Crystal	Symmetry	System	Functional	Remark	Result	experiment
Ti₂AgAu	Pmm2	1/1 SL	DFT-HSE06	-	net moment 0.71 μB per atom	-
VCo₃	Pm3̄m	-	DFT-PBEsol	-	volume 10.4 Å³ per atom	VCo3 (P6/mmm): volume 11.21 Å³/atom (diffraction)
neptunyl difluoride (NpO₂F₂)	-	sheet, two monolayers in the same orientation, oxygen above fluorine	rev-vdW-DF2	doubtful	work function 7.30 eV	-
CaAu3Ga	I4mm	-	vdW-DF-cx	doubtful: it includes the strain energy of another functional's geometry	energy of formation -0.50 eV per atom	-